orthorhombic Pb2AsVO6 (space group Amm2) was studied in GGA-PBEsol, where its reciprocal of the direction-averaged inverse hole effective mass equals 0.557 m_0.

rhombohedral TiSi4C5 (space group R3m) (-2% biaxial strain in the (0001) plane) was studied in PET-MAD-S 1.6+D3(BJ) (machine-learned potential), where its E_strained − E_unstrained equals 14.65 meV per atom and its average in-plane stress (tensile positive) equals -11.21 GPa.

Within DFT-LDA, WZ InP is found to have a compression modulus of 71 GPa. Measurements on InP (zincblende, F-43m) find a bulk modulus of 71.1 GPa (ultrasonic).

tetragonal TiTaNbCo9 intermetallic (space group P4mm) (+1% biaxial strain in the (001) plane) was studied in GGA-PBEsol, where its calculated energy gap equals 0.00 eV.

tetragonal hafnium zirconium titanium oxide (HfZr2TiO8) (space group P-42m) (-1.5% biaxial strain in the (001) plane) was studied in GGA-PBE, where its E_strained − E_unstrained equals 6.402 meV per atom and its average in-plane stress (tensile positive) equals -6.034 GPa.

zincblende CdTe (space group F-43m) (+1.2% uniaxial strain along [110]) was studied in revPBE, where its CBM effective mass equals 0.07 m_0. When unstrained CdTe (zincblende, F-43m) is measured, the electron mass is 0.1 m_e.

Within SevenNet-l3i5 (machine-learned potential), Ba2CuS3 (space group P-6) (remark: without LO-TO splitting) is found to have a highest phonon wavenumber at q = 0 (without LO–TO splitting) of 316 1/cm.

Within GGA-PBEsol, orthorhombic CoAuSn8 intermetallic (space group C222) is found to have a ΔHf of -0.13 eV atom⁻¹.

Within GGA-PBE, rhombohedral GeSiCSn (space group R3m) (-2% biaxial strain in the (0001) plane) is found to have an a-axis lattice constant of 3.695 Å, a c-axis length of 18.70 Å, a mass per unit volume of 5.213 g cm⁻³, an average nearest-neighbor distance ⟨dNN⟩ of 2.097 Å, a shortest bond length from Si to its first coordination sphere of 1.900 Å and a longest Si–neighbour distance in the first coordination sphere of 1.900 Å.

Within PET-OMAD-S (machine-learned potential), orthorhombic B3N2P (space group Imm2) is found to have a ΔHf of -0.63 eV atom⁻¹.

hexagonal zirconium carbide (Zr3C2) (space group P6_3/mmc) was studied in GGA-PBEsol, where its volume equals 15.5 Å³/atom.

rhombohedral titanium niobium nitride (Ti4NbN5) (space group R-3m) was studied in PET-OMAD-S (machine-learned potential), where its polycrystalline shear modulus in the Voigt-Reuss-Hill approximation equals 155.7 GPa, its Young's modulus (Voigt–Reuss–Hill average) equals 393.9 GPa, its stiffness matrix element C11 equals 475.3 GPa, its stiffness matrix element C12 equals 155.9 GPa, its stiffness matrix element C13 equals 206.3 GPa and its stiffness matrix element C33 equals 428.6 GPa.

trigonal Ga4TeSe2S (space group P3m1) was studied in PET-OMat-S+D3(BJ) (machine-learned potential), where its ΔHf equals -0.50 eV atom⁻¹.

Within HSEsol, hexagonal PbScPI2 (space group P-6m2) is found to have a calculated energy gap of 1.30 eV.

Within PBE0@PBE, InAlO3 (space group R3c) (+1.5% biaxial strain in the (0001) plane) is found to have a calculated energy gap of 4.35 eV.

hexagonal gallium nitride (GaN) (space group P6_3/mmc) was studied in GGA-PBE, where its volume equals 10.0 Å³/atom. In experiments on GaN (P63mc), the volume is 11.52 Å³/atom (diffraction).